{"formula": "scandium orthoarsenate", "sg": "I4₁/a", "xc": "r2SCAN", "D_calc [g/cm3]": 4.93, "E_hull (compound itself excluded from the hull) [meV/atom]": 9}
{"formula": "RbTbSe₂", "sg": "R-3m", "xc": "PBE", "D_calc [g/cm3]": 5.32, "E_hull (compound itself excluded from the hull) [meV/atom]": -161}
{"formula": "LiPtAs", "sg": "P2₁3", "xc": "r2SCAN", "D_calc [g/cm3]": 8.26, "E_coh per atom [eV per atom]": 3.90, "total DOS at the Fermi energy [per eV per atom]": 0.28}
{"formula": "rubidium hexabromostannate(IV)", "sg": "P4/mnc", "xc": "PBE", "average volume per atom [Å^3/atom]": 37}
{"formula": "CaMo₂O₇", "sg": "P-1", "xc": "r2SCAN", "net magnetic moment μ [Bohr magnetons per atom]": 0.0}
{"formula": "Sc3In3Sn4", "sg": "Amm2", "xc": "r2SCAN", "net magnetic moment μ [Bohr magnetons per atom]": 0.0}
{"formula": "LiFe₂F₅", "sg": "Fddd", "xc": "r²SCAN+U", "formation energy [eV per atom]": -2.6}
{"formula": "B₇PO₁₂", "sg": "P1", "xc": "PBE", "D_calc [g/cm3]": 0.77, "E_coh per atom [eV per atom]": 6.51}
{"formula": "TlSO3F", "sg": "P-1", "xc": "rev-vdW-DF2", "D_calc [g/cm3]": 5.11}
{"formula": "MnRhO₃", "sg": "R-3", "xc": "r²SCAN+U", "average volume per atom [Å^3/atom]": 11}
{"formula": "PaAs2", "sg": "P4/nmm", "xc": "r2SCAN", "net magnetic moment μ [Bohr magnetons per atom]": 0.0}
{"formula": "beta-lanthanum scandium borate", "sg": "R32", "xc": "r2SCAN", "calculated Eg (direct) [eV]": 4.89}
{"formula": "MnCoP", "sg": "P4/nmm", "xc": "r2SCAN", "calculated bandgap energy [eV]": 0.0}
{"formula": "Li₂FeTeO₆", "sg": "Pc", "xc": "r2SCAN", "D_calc [g/cm3]": 4.79, "E_coh per atom [eV per atom]": 4.30}
{"formula": "Y₃Fe₄S₈", "sg": "C2", "xc": "r2SCAN", "net magnetic moment μ [Bohr magnetons per atom]": 0.0}
{"formula": "cobalt metatitanate", "sg": "R3c", "xc": "r2SCAN", "maximum magnetic moment on an individual atom [Bohr magnetons]": 2.49, "saturation magnetization [T]": 0.00, "ferromagnetic stabilization energy relative to the lowest competing magnetic order [meV per magnetic atom]": -14, "experimental value": "CoTiO3 (ilmenite, R-3): ordered moment 3.08 μB (for Co, 1.5 K, neutron powder diffraction)"}